First-principles data

formula & symmetry & system & functional & result & experimental value \\
\hline
zinc-blende BP & - & +1.5% [111] uniaxial strain, lateral dimensions fixed & WC & strain-induced change in total energy 3.265 meV per atom; σ$_{uniaxial}$ (tensile > 0) 5.844 GPa & - \\
ZnSe & - & - & WC & mean atomic volume 22.3 Å^3/atom & volume 22.55 Å³/atom (diffraction) \\
B4 MgSe & - & - & DFT-PBEsol & m$_e$* 0.19 m_e & - \\
alpha-Ca & - & 6 GPa & PET-OMAD-S (machine-learned potential) & VRH shear modulus G 12.16 GPa; polycrystalline Young's modulus (Hill) 32.64 GPa; elastic stiffness coefficient c$_{11}$ 40.50 GPa; elastic stiffness coefficient c$_{12}$ 31.30 GPa; elastic stiffness coefficient c$_{44}$ 22.77 GPa; Poisson's ratio (Voigt–Reuss–Hill average) 0.342 & Ca (Fm-3m) at ambient pressure: Young's modulus 20.6 GPa, C11 27.8 GPa (inelastic neutron scattering), C12 18.22 GPa (inelastic neutron scattering), C44 14 GPa (single crystal); Ca (fcc, Fm-3m) at ambient pressure: Poisson's ratio 0.31 (polycrystal, derived from measured elastic moduli); Ca (α (A1), Fm-3m) at ambient pressure: shear modulus 7.9 GPa (298 K) \\
trigonal MgGeN$_2$ & #156 & under biaxial strain of -0.8% in the (0001) plane & WC & mean atomic volume 11.9 Å^3/atom & - \\
C & Fd-3m & +2% biaxial strain in the (001) plane, other dimensions held & DFT (LDA) & m$_e$* 0.40 m_e & unstrained C (diamond, Fd-3m): electron mass 0.386 m_e (single crystal, conductivity, time-resolved cyclotron resonance) \\
GaAl2N3 & P3m1 & - & DFT-PBE & mean atomic volume 11.2 Å^3/atom & - \\
CdTe & - & under biaxial strain of +1.5% in the (001) plane & DFT-PBEsol & m$_e$* 0.05 m_e & unstrained CdTe (F-43m): electron mass 0.096 m_e \\
tetragonal NbN & #109 & - & DFT-PBEsol & bulk modulus B 339 GPa & NbN (hexagonal epsilon-NbN, P63/mmc): bulk modulus 373.3 GPa (ceramic, 300 K, ultrasonic interferometry) \\
ZnO & F-43m & - & DFT (LDA) & theoretical E$_g$^dir 0.638 eV & band gap 3.27 eV (zinc blende) \\
anatase TiO2 & I41/amd & -1% biaxial strain in the (001) plane & PET-OMat-S (machine-learned potential) & strain-induced change in total energy 2.050 meV per atom; mean in-plane stress σ$_∥$ (positive = tensile) -2.722 GPa & - \\
antifluorite Na$_2$Se & #225 & under biaxial strain of -0.5% in the (111) plane & PET-OMAD-S (machine-learned potential) & strain-induced change in total energy 0.188 meV per atom; mean in-plane stress σ$_∥$ (positive = tensile) -0.236 GPa & - \\